monoclinic AgC5N6H3 [P21/c, No. 14], +1.2% axial strain in the [001] direction by r²SCAN (remark: doubtful: two programs disagree under PBEsol) -> lattice constant a 3.541 Å; vs lab value: AgC5N6H3 (P21/c): a = 3.546, b = 12.373, c = 14.679 Å (single crystal, single-crystal X-ray diffraction, on the paper's own axes)
Fe3In4 [C2/m], at 16 GPa by PBEsol -> lattice constant a 10.76 Å, lattice constant b 4.122 Å, lattice constant c 5.384 Å, density 9.494 g/cm³, mean distance to the nearest neighbour 2.436 Å, shortest distance from In to its first shell of neighbours 2.510 Å
cubic MnAl12 [Im-3, No. 204] by r²SCAN -> lattice constant a 7.406 Å, density 3.096 g/cm³, mean distance to the nearest neighbour 2.641 Å, shortest distance from Mn to its first shell of neighbours 2.641 Å, longest distance from Mn to its first shell of neighbours 2.641 Å; vs lab value: a = 7.5 Å (1/0 cubic approximant)
Cu2ZnGeSe4 [Pmn21] by HSE06 -> lattice constant a 7.869 Å, lattice constant b 6.885 Å, lattice constant c 6.530 Å, density 5.453 g/cm³, mean distance to the nearest neighbour 2.398 Å; vs lab value: Cu2ZnGeSe4 (tetragonal): density 5.48 g/cm³
orthorhombic La4PdAg3 [Pmm2, No. 25], under biaxial strain of +1.5% in the (001) plane by r²SCAN -> lattice constant a 4.100 Å, lattice constant b 4.966 Å, lattice constant c 11.12 Å, density 7.230 g/cm³, mean distance to the nearest neighbour 3.047 Å, shortest distance from La to its first shell of neighbours 2.983 Å
ScPb2NbO6 [Amm2] by r²SCAN -> lattice constant a 8.063 Å, lattice constant b 5.841 Å, lattice constant c 5.947 Å, density 7.688 g/cm³, mean distance to the nearest neighbour 2.033 Å
monoclinic C6H18BGaO [P21/c, No. 14], at 2 gigapascals by HSE06+D3 -> lattice constant a 10.63 Å, lattice constant b 7.274 Å, lattice constant c 11.69 Å, density 1.536 g/cm³, mean distance to the nearest neighbour 1.153 Å, shortest distance from O to its first shell of neighbours 1.446 Å; vs lab value: C6H18BGaO (P21/c): a = 11.531, b = 7.647, c = 12.552 Å (single crystal, 190 K, single-crystal X-ray diffraction, on the paper's own axes)
orthorhombic RhCo3Ni2 [Amm2, No. 38], under biaxial strain of -1.2% in the (001) plane by PBEsol -> lattice constant a 3.989 Å, lattice constant b 7.456 Å, lattice constant c 4.390 Å, density 10.10 g/cm³, mean distance to the nearest neighbour 2.452 Å, shortest distance from Ni to its first shell of neighbours 2.443 Å
hexagonal Al4SiC4, at 3 gigapascals by HSE06 -> lattice constant a 3.252 Å, lattice constant c 21.55 Å, density 3.096 g/cm³, mean distance to the nearest neighbour 1.925 Å, shortest distance from Al to its first shell of neighbours 1.897 Å, longest distance from Al to its first shell of neighbours 2.131 Å; vs lab value: Al4SiC4 (hexagonal, P63mc) at ambient pressure: density 3.03 g/cm³; Al4SiC4 (hexagonal wurtzite-type Al4SiC4, P63mc) at ambient pressure: a = 3.281, c = 21.704 Å (single crystal, XRD and TEM)
C14H8ClNO2 [P212121] by r2SCAN+D3(BJ) -> lattice constant a 6.758 Å, lattice constant c 21.59 Å, density 1.587 g/cm³, mean distance to the nearest neighbour 1.185 Å, shortest distance from Cl to its first shell of neighbours 1.730 Å, longest distance from Cl to its first shell of neighbours 1.730 Å; vs lab value: a = 6.819, b = 7.706, c = 21.749 Å (294 K, diffraction, on the paper's own axes)
rhombohedral Ba2BiTaO6 [R-3, No. 148] by r²SCAN -> lattice constant a 6.099 Å, lattice constant c 14.72 Å, density 7.989 g/cm³, mean distance to the nearest neighbour 2.179 Å
orthorhombic W2Ru5Ni [Amm2, No. 38], under biaxial strain of -2% in the (001) plane by r²SCAN -> lattice constant a 4.213 Å, lattice constant b 5.333 Å, lattice constant c 9.506 Å, density 14.49 g/cm³, mean distance to the nearest neighbour 2.610 Å, shortest distance from Ni to its first shell of neighbours 2.590 Å
tetragonal Y2PdCu3Ga4 [P-4m2, No. 115] by r²SCAN -> lattice constant a 4.060 Å, lattice constant c 10.38 Å, density 7.316 g/cm³, mean distance to the nearest neighbour 2.557 Å
monoclinic Pt7In3 [C2/m, No. 12], +0.8% axial strain in the [010] direction by r²SCAN -> lattice constant a 14.52 Å, lattice constant b 4.114 Å, lattice constant c 5.709 Å, density 17.12 g/cm³, mean distance to the nearest neighbour 2.795 Å, shortest distance from In to its first shell of neighbours 2.752 Å
Fe2Co3Cu3 [P-4m2], -1% uniaxial strain along [110] by PBEsol -> lattice constant a 3.536 Å, lattice constant c 6.981 Å, density 9.116 g/cm³, mean distance to the nearest neighbour 2.470 Å, shortest distance from Fe to its first shell of neighbours 2.455 Å, longest distance from Fe to its first shell of neighbours 2.513 Å
orthorhombic MgVO3 [Cmcm, No. 63], under biaxial strain of +0.8% in the (100) plane by HSE06 -> lattice constant a 5.239 Å, lattice constant b 10.17 Å, lattice constant c 5.263 Å, density 2.920 g/cm³, mean distance to the nearest neighbour 1.827 Å, shortest distance from O to its first shell of neighbours 1.642 Å
BaAgZn6 [P4/mmm] by PBEsol -> lattice constant a 4.483 Å
monoclinic Cs2CaZn2S4 [C2/m, No. 12] by HSE06 -> lattice constant a 15.60 Å, lattice constant b 4.062 Å, lattice constant c 8.095 Å, density 3.855 g/cm³, mean distance to the nearest neighbour 2.651 Å, β of the conventional cell 108.5 °
tetragonal VRuCo2 [P4/mmm, No. 123] by PBEsol -> lattice constant a 3.554 Å, lattice constant c 3.604 Å, density 9.845 g/cm³, mean distance to the nearest neighbour 2.513 Å
monoclinic Sc3GaAl2N6 [Cm, No. 8], +1.6% axial strain in the [001] direction by r²SCAN -> lattice constant a 11.39 Å, lattice constant b 3.336 Å, lattice constant c 7.821 Å, density 3.855 g/cm³, mean distance to the nearest neighbour 1.968 Å, shortest distance from Sc to its first shell of neighbours 2.036 Å
tetragonal Al3Sc2In2N7 [I4/mmm, No. 139], under biaxial strain of -1.5% in the (001) plane by r²SCAN -> lattice constant a 3.088 Å, lattice constant c 30.69 Å, density 5.658 g/cm³, mean distance to the nearest neighbour 2.070 Å, shortest distance from N to its first shell of neighbours 1.921 Å, longest distance from N to its first shell of neighbours 2.458 Å
rhombohedral WCo4NiSi9 [R3m, No. 160], -3.6% axial strain in the [1-100] direction by r²SCAN -> lattice constant a 3.696 Å, lattice constant c 47.37 Å, density 6.347 g/cm³, mean distance to the nearest neighbour 2.270 Å, shortest distance from Ni to its first shell of neighbours 2.302 Å, longest distance from Ni to its first shell of neighbours 2.481 Å
orthorhombic EuTmCuS3 [Cmcm, No. 63] by PBE+U -> lattice constant a 3.905 Å, lattice constant b 12.95 Å, lattice constant c 10.11 Å
Y2NiGe3 [P6/mmm], +1.5% biaxial strain in the (11-20) plane by r²SCAN -> lattice constant a 8.231 Å, lattice constant c 4.141 Å, density 6.283 g/cm³, mean distance to the nearest neighbour 2.549 Å, shortest distance from Y to its first shell of neighbours 3.093 Å, longest distance from Y to its first shell of neighbours 3.239 Å